KScHf2O6 in Amm2 / MACE-MPA-0 (machine-learned potential) / atomic volume 14.1 Å^3/atom
mercury titanate in Imma / DFT-PBEsol / atomic volume 11.3 Å^3/atom
orthorhombic barium chloride in Pnma / DFT-PBE / atomic volume 30.4 Å^3/atom [lab value: volume 29.24 Å³/atom (diffraction)]
Lu2Ge2O5 in P-3m1 / DFT-r2SCAN / atomic volume 14.4 Å^3/atom
InGa2AlAs4 in R3m, uniaxially strained by -2% along [0001] / GFN1-xTB (tight binding) / atomic volume 23.5 Å^3/atom
GeSi2 in I-4m2, +0.5% biaxial strain in the (001) plane / DFT-PBEsol / atomic volume 21.1 Å^3/atom
CoNi2Si6 in P-3m1, uniaxially strained by +1.2% along [0001] / SevenNet-0 (machine-learned potential) / atomic volume 13.2 Å^3/atom
Ga3AlN3Sb in P3m1 / PET-OMAD-S (machine-learned potential) / atomic volume 14.6 Å^3/atom